{"formula": "FeAlO3", "sg": "R32", "case": "at 6 GPa", "xc": "GGA-PBEsol", "volume strain ε_V [%]": -2.691}
{"formula": "ordered ZnS0.5Se0.25Te0.25", "sg": "P3m1", "case": "uniaxial [0001] strain of +1.5%", "xc": "GGA-PBEsol", "remark": "doubtful: the gap is so narrow that the bands may be inverted", "CBM effective mass [mₑ]": 0.11}
{"formula": "C15 TaCo2", "case": "uniaxial [001] strain of +1.2%", "xc": "CHGNet 0.3.0 (machine-learned potential)", "average volume per atom [Å³ per atom]": 13, "measured": "unstrained TaCo2 (Fd-3m): volume 12.59 Å³/atom (diffraction)"}
{"formula": "TaWReAsP2", "sg": "Cm", "xc": "WC", "computed bandgap [eV]": 0.0}
{"formula": "TaSiC2", "sg": "P63mc", "xc": "r²SCAN", "density of states within about 0.2 eV of the Fermi energy [states/eV per atom]": 0.331}
{"formula": "YHf2Zr", "sg": "Pmm2", "xc": "SevenNet-0 (machine-learned potential)", "average volume per atom [Å³ per atom]": 25}
{"formula": "titania (TiO2)", "sg": "P3221", "xc": "rigid-ion Morse (force field)", "min. optical phonon freq. at Γ (imag. as negative) [cm⁻¹]": 24.53}
{"formula": "CoZnGe4", "sg": "I4/mcm", "xc": "GGA-PBE", "computed band gap on the k-point mesh, which may exceed the true gap (0 if below 0.1 eV) [eV]": 0.00}
{"formula": "ordered Mg0.75Cd0.25O", "sg": "Pm-3m", "case": "at a pressure of 4.5 GPa", "xc": "GGA-PBEsol", "ε(0)": 16}
{"formula": "HfCo6Ge4Si2", "sg": "P-6m2", "case": "(11-20) biaxial strain, ε_∥ = +2%, ε_⊥ = 0", "xc": "r²SCAN", "mean distance to the closest neighbouring atom [Å]": 2.431, "shortest bond length from Si to its first coordination sphere [Å]": 2.393, "longest Si–neighbour distance in the first coordination sphere [Å]": 2.420}
{"formula": "La2RuAlO6", "sg": "R-3", "case": "under uniaxial strain of -1.5% in the [0001] direction, other dimensions fixed", "xc": "GGA-PBEsol", "density of states within about 0.2 eV of the Fermi energy [states/eV per atom]": 0.439, "spin polarization around the Fermi energy [%]": -87.72, "largest on-site spin moment [μB]": 0.541, "strain energy [meV/atom]": 2.350, "uniaxial stress (+ tensile, − compressive) [GPa]": -4.349}
{"formula": "SnC", "sg": "P63mc", "xc": "SevenNet-l3i5 (machine-learned potential)", "average volume per atom [Å³ per atom]": 16}
{"formula": "rutile-type tungsten(IV) oxide", "xc": "LDA", "remark": "doubtful", "density of states within about 0.2 eV of the Fermi energy [states/eV per atom]": 0.258}
{"formula": "ordered PbS0.5Se0.5", "case": "sheet", "xc": "PBE0@PBE", "remark": "doubtful", "ionization potential (IP) [eV]": 4.9}
{"formula": "SnZnTe2", "sg": "P-6m2", "xc": "LDA", "E_f [eV per atom]": -0.1}
{"formula": "Hf2Si2PI", "sg": "P4mm", "case": "uniaxial [001] strain of +2%", "xc": "SevenNet-0 (machine-learned potential)", "remark": "doubtful: it relaxed to a cell whose proportions differ from the given one's by over 8%", "strain energy [meV/atom]": 0.529, "uniaxial stress (+ tensile, − compressive) [GPa]": 0.383}
{"formula": "TaPt3", "sg": "Pmmn", "case": "biaxial ε_∥ = -2%, (001) plane", "xc": "r²SCAN", "longest Pt–neighbour distance in the first coordination sphere [Å]": 2.883, "strain along the (001) plane normal [%]": 1.966}
{"formula": "CdMnZnS3", "sg": "Imm2", "case": "(001) biaxial strain, ε_∥ = +1.5%, ε_⊥ = 0", "xc": "GGA-PBEsol", "CBM effective mass [mₑ]": 0.28}
{"formula": "RbKRhF6", "sg": "F-43m", "xc": "SevenNet-l3i5 (machine-learned potential)", "E_f [eV per atom]": -2.3}
{"formula": "Co7Si4", "sg": "P-6m2", "case": "AFM stacking of FM (11-20) layers", "xc": "LDA", "remark": "doubtful: the average over energy may be far from the value at the Fermi level itself, and can even change the other way", "density of states within about 0.4 eV of the Fermi energy [states/eV per atom]": 1.103}
{"formula": "rhombohedral BiAlO3", "xc": "HSE06", "computed bandgap [eV]": 4.1}
{"formula": "LiAgTaNbO6", "sg": "R3", "case": "at the lattice parameters of NaLiTaNbO6", "xc": "GGA-PBEsol", "computed bandgap [eV]": 2.1}
{"formula": "Mo4RuCo", "sg": "R-3m", "xc": "PET-OMat-S (machine-learned potential)", "elastic constant C44 [GPa]": 29.36}
{"formula": "Tb4Co4Ge7", "sg": "I4/mmm", "xc": "GGA-PBE", "average volume per atom [Å³ per atom]": 17}